DFT results

TaNb3Au6 (space group Amm2) by LDA → computed band gap 0.00 eV
KIn3Br4 (space group Cmmm) by MN15-L → computed band gap 1.44 eV
LaIr2Al2 (space group I4/mmm) by vdW-DF3-opt2 → computed band gap 0.00 eV
YHfNi (space group P4/nmm) by PBEsol+DMFT → computed band gap 0.00 eV
In3Ga3SSe5 (space group Cm), +0.5% biaxial strain in the (001) plane by HSE06+D3(BJ) → computed band gap 1.49 eV
LiLuTe2 (space group R-3m) by HSE06 → computed band gap 1.73 eV
Ba4Pt (space group Pm-3m) by HSE06 → computed band gap 0.00 eV
Te (space group Pm-3m), at 3 GPa by r²SCAN → computed band gap 0.00 eV; vs experiment: Te (trigonal) at ambient pressure: band gap 0.33 eV (300 K, direct)
chalcopyrite cadmium silicon diphosphide, -0.5% biaxial strain in the (001) plane by HSE06 → computed band gap 2.08 eV; vs experiment: unstrained CdSiP2 (I-42d): band gap 2.2 eV
CaO2 (calcium dioxide) (space group C2/c), +2% uniaxial strain along [010] by WC → computed band gap 3.10 eV
ICl3 (iodine(III) chloride) (space group P-1) by HISS → computed band gap 3.44 eV
Ti6TaSiC4 (space group P-6m2) by LDA → computed band gap 0.00 eV
TiPtSi (space group P-62m) by PBEsol+DMFT → computed band gap 0.00 eV
Sr2HfAlO6 (space group Fm-3m) by HSE12+SOC → computed band gap 0.00 eV
SrAl2O4 (strontium monoaluminate) (space group C2), -1.5% biaxial strain in the (010) plane by HSE06 → computed band gap 6.00 eV; vs experiment: unstrained SrAl2O4 (P21): band gap 6.5 eV
PbF4 (lead(IV) fluoride) (space group I4/mmm) by LDA → computed band gap 1.86 eV
YCoIn2 (space group Cmcm) by SG4 → computed band gap 0.00 eV
ZrCoZnIn (space group F-43m) by HSE06 → computed band gap 0.17 eV
Ag2Ga2S3Te (space group P3m1), on the lattice of In2Ga2S3Te by HISS+SOC → computed band gap 0.00 eV
GeSiC (space group P-3m1) by AM05 → computed band gap 0.00 eV
SnPtS3Se (space group Cm) by DSH → computed band gap 1.41 eV
CaLa2SbN (space group P4/mmm) by HSE06 → computed band gap 0.00 eV
GeSi5 (space group I-4m2), at 1 GPa by HSE06 → computed band gap 1.11 eV
Pb6HfO8 (space group Fm-3m) by OFR2 → computed band gap 0.15 eV